With B3LYP, we obtain for Ba2TbNbO6 (I4/m) (remark: 4f levels left out) a theoretical direct band gap of 4.91 eV. With SCAN, we obtain for CdI2-type titanium(II) chloride (P-3m1) (remark: in its own antiferromagnetic order) a net spin moment of 0.00 μB/atom. Calculations on normal spinel magnesium aluminium oxide with PBE+D3 yield a low-frequency dielectric constant of 8.3. In experiments on it, the static permittivity is 8 (spinel, ceramic). Calculations on Na2CdGe2Se6 (Cc) with PBE+D3 yield a theoretical direct band gap of 1.41 eV. Calculations on alpha-MoO3 (Pnma) with HSEsol yield a theoretical direct band gap of 4.25 eV. When MoO3 (orthorhombic alpha-MoO3, Pnma) is measured, the smallest direct gap is 3.2 eV (nanostructure, diffuse reflectance spectroscopy). With B3LYP, we obtain for Mg3Sb2 (P-3m1) a theoretical E_gap of 1.01 eV. Measurements on it find a band gap of 0.8 eV. Calculations on α-elemental tin with BEEF-vdW yield a zone-centre transverse optical phonon frequency of 168 cm⁻¹ and a Γ-point LO phonon wavenumber of 168 cm⁻¹. In the lab, Sn (Fd-3m) shows a zone-centre TO phonon of 200 cm⁻¹ (diamond, k = 0) and a zone-centre LO phonon of 6 THz (α (diamond type)). With PBEsol, we obtain for Bi6Cu3S10I (Pnma) an a-axis length of 17.258 Å, a lattice parameter b of 3.962 Å and a unit-cell edge length c of 27.086 Å. In experiments on Bi6Cu3S10I (Pnma), a = 17.476, b = 4.008, c = 27.391 Å (296 K, diffraction, on the paper's own axes).